Calculations on the (111) surface of Ag [Fm-3m] (14.4 Å film) with SCC-DFTB (tight binding) yield a surface energy per unit area of 1.04 J/m2. Measurements on Ag (Fm-3m) find a mean surface energy of 1.14 J/m².
Calculations on the (11-20) surface of rhombohedral BiAlO3 [R3c] (8.1 Å film) with PBE yield an E_vac − E_VBM of 5.27 eV.
Calculations on the (0 1 0) facet of W₃Mo₂ [Fmmm, No. 69] (6.7 Å thick) with r2SCAN yield an average nearest-neighbour interatomic distance of 2.678 Å, a film thickness t from the outermost nuclear positions of 4.338 Å and a minimum interatomic distance of 2.672 Å.
With r2SCAN, we obtain for the (110) surface of In [Im-3m] (13.2 Å film) a N(E) within ~0.2 eV of E_F of 0.527 states/eV per atom.
With PBE, we obtain for Ta3VO10 [Amm2] a cell length a of 7.093 Å, a cell parameter along the b axis of 7.071 Å and a unit-cell edge length c of 9.359 Å.
With SCAN, we obtain for SnSiGe2 [P-4m2] a mean atomic volume of 24.8 A^3/atom.
With PBEsol, we obtain for the (1 0 0) facet of tetragonal magnesium fluoride (6.9 Å thick) a surface energy per unit area of 0.77 J/m2.
Calculations on a (110) surface slab of ZnO (zinc oxide) (film thickness ~10 Å) with HSE06@PBE yield a calculated band gap of 2.70 eV.
Calculations on a neutral C vacancy (V_C) (next to 1 Hf and 5 Ti) in Hf₂Ti₄C₃N₃ [Cm, No. 8] (36-atom cell, chemical potentials of the pure elements) with PET-MAD-S 1.6 (machine-learned potential) yield a formation energy of 1.46 eV.
With PBE, we obtain for RuCoNiPdSi8 [R3m] a mean atomic volume of 14.4 A^3/atom.
With PBE+D3(BJ), we obtain for a 2D form of GaS (gallium(II) sulfide) [R3m, No. 160] (2 monolayers) an electron affinity of 3.82 eV.
With PBE, we obtain for Hf₃ZrO₈ [P1, No. 1] an orientationally averaged effective hole mass (harmonic average) of 1.880 m₀ and a formation energy referenced to the Pca21 phases of HfO₂ and ZrO₂ of 0.371 meV/atom.
Calculations on the (0 1 0) facet of ScIn₂AlN₄ [Cm, No. 8] (8.5 Å thick) with PBEsol yield a surface energy per unit area of 1.55 J/m2.
Calculations on a neutral Ge vacancy (V_Ge) (next to 3 Ge and 1 Si) in Ge₅Si [Cm, No. 8] (calculated in a cell of 30 atoms) with PBE yield a calculated E_gap (HOMO-LUMO) of 0.000 eV.
Calculations on the (1 0 0) facet of AgCuS (silver copper sulfide) [Cmcm, No. 63] (5.8 Å thick) with PBEsol yield an average nearest-neighbour interatomic distance of 2.261 Å, a film thickness t from the outermost nuclear positions of 4.484 Å and a minimum interatomic distance of 2.150 Å.
Calculations on Na₆ZnSe₂S₂ [Cmc2₁, No. 36] with PBEsol yield a formation energy referenced to the P63mc phases of Na₆ZnSe₄ and Na₆ZnS₄ of 1.297 meV/atom.
Calculations on a Sc-on-Ti substitution (Sc_Ti) (site 1 of 2) in BaSrTi₂O₆ (BST50) [Cm, No. 8] (1 of 6 replaced) with PBEsol yield a ΔE_sub of 1.55 eV.
Calculations on the (0 0 1) facet of CaBi₂ [Cmcm, No. 63] (9.0 Å thick) with LDA (remark: doubtful: it includes the strain energy of another functional's geometry) yield a surface energy per unit area of 0.63 J/m2.
Calculations on a neutral O vacancy in ZrO2 [Pbcn] (24-atom cell, Zr-rich) with PET-OMat-S+D3(BJ) (machine-learned potential) yield a formation energy of 1.35 eV.
Calculations on Al₅PAs₄ [R3m, No. 160] with PBE yield an elastic constant C13 of 34.80 GPa, an elastic constant C33 of 141.0 GPa, an elastic constant C44 of 36.38 GPa, a Poisson's ratio (Hill) of 0.255, a calculated Vickers hardness (empirical relation) of 6.217 GPa and a speed of sound (longitudinal, polycrystalline) of 6.097 km s⁻¹.
Calculations on a P-on-Ge substitution (P_Ge) in GeSn₇ [P-43m, No. 215] (1 of 4 replaced) with PET-OMat-S (machine-learned potential) yield a ΔE_sub of 0.31 eV.
Calculations on the (1 1 1) facet of α-lithium oxide (7.9 Å thick) with SevenNet-0 (machine-learned potential) yield a surface energy per unit area of 0.48 J/m2.
Calculations on a 2D form of Sb₄Se₃S₃ [Pmn2₁, No. 31] (2 monolayers) with SevenNet-l3i5+D3(BJ) (machine-learned potential) yield a cleavage energy of 0.49 J/m2.
Calculations on CaIrO3-type sodium magnesium fluoride with HSE06@PBE yield a calculated band gap of 9.09 eV.
With PBE, we obtain for delafossite InCuO₂ [R-3m, No. 166] a mean atomic volume of 14.2 A^3/atom. Experiment gives it a volume of 13.60 Å³/atom (diffraction).
With PBE+D3, we obtain for the (110) surface of zinc-blende AlAs [F-43m] (18.1 Å film) an electron affinity of 4.41 eV. In experiments on AlAs (F-43m), the electron affinity is 3.5 eV (300 K).
Calculations on ScIn₂Y₃Al₆N₁₂ [P31m, No. 157] with PBE yield a formation energy referenced to the P3m1 phases of InYAl₂N₄ and ScYAl₂N₄ of 2.170 meV/atom and an orientationally averaged effective hole mass (harmonic average) of 1.256 m₀.
Calculations on CuNiZn₂Al₈ [P422, No. 89] with PBEsol yield a N(E) within ~0.4 eV of E_F of 0.304 states/eV per atom and a formation energy referenced to the I422 phases of NiZnAl₄ and CuZnAl₄ of -7.072 meV/atom.
Calculations on InGaS₃ [Cm, No. 8] with PET-OMAD-S (machine-learned potential) yield a frequency of the lowest Γ-point optical mode (negative values denote imaginary frequencies) of 39.58 cm-1.
With SevenNet-0 (machine-learned potential), we obtain for Sr₅Sb₂PO₁₂ [P-1, No. 2] a mean atomic volume of 13.8 A^3/atom.
Calculations on the (0001) facet of SnO₂ (tin dioxide) [P3₁21, No. 152] (12.5 Å thick) with PBE yield a calculated direct band gap of 1.313 eV. As measured, bulk SnO2 (P42/mnm) has a band gap of 3.5 eV (approximate).
Calculations on a neutral Ni vacancy (V_Ni) (16-fold site) in AuBe5-type ZrNi₅ [F-43m, No. 216] (calculated in a cell of 24 atoms) with AM05 yield a net μ_spin per cell of 0.765 μB and a maximum site-projected spin moment of 0.142 μB.